Benchmark for Nd5Fe2B6 (R-3m)

Volume. Calculations give 16.46 Å³/atom with r²SCAN. Measurements give 16.09 Å³/atom (diffraction).